Computed values

At the DFT-HSE06 level, ordered K0.5Na0.5TaO3 (space group R3m) shows a computed Eg of 3.8 eV. According to linear response in r²SCAN, Pd2AgH2 (space group I4/mmm) has an electron-phonon coupling strength of 1.50. According to r²SCAN+rVV10, Se2Br2 (space group Pbcn) has a ΔEf of -0.1 eV/atom. According to HSE06+D3, ordered InAs0.5P0.5 (space group P3m1) has a volume of 26 A^3/atom. According to r²SCAN+rVV10, Na2TiSe2S (space group C2/c) has a ρ_calc of 3.31 g/cm³, a formation energy with respect to competing phases of 48 meV atom⁻¹ and a cohesive energy (E_coh) of 3.97 eV/atom. According to r²SCAN+rVV10, cubic perovskite CsHgF3 (space group Pm-3m) has a net magnetic moment μ of 0.0 μ_B/atom. At the derived from perturbation theory for the dielectric response (r²SCAN) level, ZnGaTeCl3 (space group C2/m) shows an in-plane optical anisotropy Δn of 0.195. According to DFT-HSE06, Li2HgSnSe4 (space group I-42m) has a computed smallest direct band-gap energy Eg,dir of 1.78 eV. As measured, Li2HgSnSe4 (Pmn21) has a band gap of 1.93 eV (single crystal). According to DFT-r2SCAN, K2Li3Bi4 (space group I4/mmm) has a net magnetic moment μ of 0.0 μ_B/atom. According to DFT-r2SCAN, LuIrGe (space group Pnma) has a spectral width of the hyperbolic region of 0.00 eV, a CIELAB chroma of 0.00, a lightness in CIE L*a*b* colour space of 71, an a* (CIE 1976 L*a*b*) of 0.00, a CIE 1976 colour parameter b* of 0.00 and a lowest of the three principal plasma energies of 1.98 eV. According to DFT-HSE06, PbTeO3 (space group P21/m) has a computed Eg of 3.0 eV. At the DFT-r2SCAN level, Sc2CCl (space group P63/mmc) shows a computed Eg of 0.0 eV. At the DFT-HSE06 level, RbSb2(PO4)(SO4)2 (space group P-1) shows a computed Eg of 5.6 eV. At the DFT (LDA) level, Cs2Sn2O3 (space group Pmmn) shows a volume of 24 A^3/atom. As measured, Cs2Sn2O3 (Pnma) has a volume of 26.63 Å³/atom (diffraction). According to G0W0@r²SCAN (with r²SCAN's spin-orbit coupling added), AuScO2 (space group P63/mmc) has a computed lowest direct G₀W₀ quasiparticle gap including SOC of 3.24 eV and a computed G0W0+SOC direct–fundamental gap difference of 0.00 eV. According to r²SCAN+rVV10, UNbVO8 (space group P-1) has a net magnetic moment μ of 0.0 μ_B/atom.